DFT results

crystal, space group, case, functional, remark, vacuum work function [eV], expt.
Pt2Si, I4/mmm, "(110) surface, outer planes as cut: Pt2/Si/Pt2/Si at depths of 0.0/1.4/2.8/4.2 Å, axes: 4.0 × 4.0 × 6.0 Å", RPBE//rev-vdW-DF2, not checked against measurements, 5.12, Pt2Si (I4/mmm): work function 5.17 eV (photoemission in ultrahigh vacuum)
RuAl (ruthenium aluminide), "Pm-3m, no. 221", "(5 -1 1) surface, unreconstructed, vicinal to Al-ended (100), second lowest-energy edge termination in PBEsol at midway chemical potentials, whose least coordinated atom is Al with 4 neighbours, with 1 more Al atom per period than the crystal and its terraces would have", r2SCAN+rVV10 on rescaled PBEsol geometries, not checked against measurements, 3.80, -
PtAl2, Fm-3m, "(311) surface, outer planes as cut: Pt/Al/Al/Pt at depths of 0.0/0.4/1.3/1.8 Å", RPBE//rev-vdW-DF2, not checked against measurements, 4.13, -
PdAl, "P2_13, no. 198", "(201) slab, outer planes as cut: Pd/Pd/Pd/Al at depths of 0.0/0.4/0.6/0.8 Å", optB88-vdW//rev-vdW-DF2, not checked against measurements, 4.52, -